Fe3PtNi4 [R-3m, rhombohedral], (0001) plane strained biaxially by +1.5%
functional: EAM (force field)
strain energy per atom: 5.179 meV atom⁻¹
mean in-plane normal stress in the tension-positive convention: 4.701 GPa

BaCrSb2 [I4/mmm, tetragonal], uniaxial strain ∥ [100]: +2.4%, transverse dimensions constant
functional: PBE
electronic density of states near the Fermi level (within about 0.2 eV): 0.788 states/eV per atom
largest local spin magnetic moment μ_spin: 3.318 Bohr magnetons
strain energy per atom: 3.044 meV atom⁻¹
uniaxial stress (+ tensile, − compressive): 1.397 GPa

GaN [Fmm2, orthorhombic]
functional: GW (G0W0 from PBE)
calculated bandgap energy: 1.73 eV
lab value: GaN (P63mc): band gap 3.42 eV (direct)

MgCAg3 [Pm-3m, cubic]
functional: CHGNet 0.3.0 (machine-learned potential)
volume per atom: 16.3 Å3/atom

InB2P3 [R3, rhombohedral]
functional: PBE
me*: 0.38 mₑ

PbZnTe2 [I4/mcm]
functional: SCAN
calculated bandgap energy: 0.00 eV

BiSbI6, isolated sheet, uniaxial strain εxx = -1%, x ∥ shortest lattice vector
functional: HSE06
ionization potential (IP): 6.84 eV

ordered WNbS3.5Se0.5 [Pm, monoclinic]
functional: LAK
electronic density of states near the Fermi level (within about 0.4 eV): 0.392 states/eV per atom

ScNbSi2 [Pmc21, orthorhombic]
functional: PET-OMAD-S (machine-learned potential)
volume per atom: 16.0 Å3/atom

rhombohedral BaTiO3
functional: GW (G0W0 from PBE)
calculated minimum direct energy gap: 4.257 eV
lab value: BaTiO3 (tetragonal, P4mm): smallest direct gap 3.13 eV (single crystal, 298 K, from k^2 extrapolation, optical absorption edge)

PtAl [R-3m, rhombohedral]
functional: r²SCAN
electronic density of states near the Fermi level (within about 0.2 eV): 0.255 states/eV per atom
mean carrier speed at the Fermi energy: 10.26 10⁵ m/s
Hill shear modulus: 62.54 GPa
Young's modulus (Voigt–Reuss–Hill average): 169.3 GPa
energy relative to the P213 phase: 283.8 meV atom⁻¹
Poisson's ratio (Hill): 0.353

Mo6TlTe8 [R-3], on the lattice of Mo6TlSe8
functional: r²SCAN
electronic density of states near the Fermi level (within about 0.4 eV): 0.397 states/eV per atom

Rh2O3(III)-type In2O3
functional: r²SCAN
volume per atom: 12.5 Å3/atom
lab value: In2O3 (R-3c): volume 12.61 Å³/atom (diffraction)

ordered BeCdSe1.5Te0.5 [P3m1, trigonal]
functional: PBEsol
remark: doubtful
static k value: 9.8

CdCl2 [R-3m, rhombohedral], (0001) biaxial strain, ε∥ = +3%, ε⊥ = 0
functional: revPBE+D3(BJ)
calculated minimum direct energy gap: 3.378 eV
lab value: unstrained CdCl2 (R-3m): band gap 6.4 eV (single crystal, near-normal-incidence reflectance)

ordered Cd0.5Zn0.5S0.75Se0.25 [P3m1, trigonal]
functional: GW (G0W0 from PBEsol)
calculated bandgap energy: 2.10 eV

MoNiCu [P3m1, trigonal]
functional: PBE
ρ_calc: 9.165 g/cm3
⟨dNN⟩: 2.574 Å
unit-cell parameter a: 2.660 Å
unit cell dimension c: 6.449 Å
average nearest-neighbor distance at the 12-coordinate Mo site: 2.672 Å

NdZn2Si2 [I4/mmm, tetragonal]
functional: PBEsol
unit-cell parameter a: 4.070 Å
unit cell dimension c: 10.43 Å
ρ_calc: 6.367 g/cm3
⟨dNN⟩: 2.557 Å
distance from zinc to the closest atom in its first coordination shell: 2.488 Å
distance from Zn to its farthest first-shell neighbor: 2.488 Å

CaNbO2S [P4/mmm, tetragonal], lattice parameters set to SrNbO2S values
functional: PBE
bulk modulus K: 112 GPa

ZnIn2Se4 [I-4], -1% biaxial strain in the (001) plane
functional: PET-OMAD-S (machine-learned potential)
strain energy per atom: 0.807 meV atom⁻¹
mean in-plane normal stress in the tension-positive convention: -0.498 GPa

Mn6PbGeC2 [P4/mmm]
functional: r²SCAN
net magnetization: 1.64 μB/atom

CdPSe3 [R-3, rhombohedral], (0001) plane strained biaxially by +1%
functional: rev-vdW-DF2
strain energy per atom: 1.471 meV atom⁻¹
mean in-plane normal stress in the tension-positive convention: 0.955 GPa

Ba2AgAuP2 [P-6m2, hexagonal]
functional: PET-OMat-S (machine-learned potential)
formation energy: -0.81 eV atom⁻¹

Sn3Ge3P8 [R-3m]
functional: MACE-MPA-0 (machine-learned potential)
volume per atom: 22.0 Å3/atom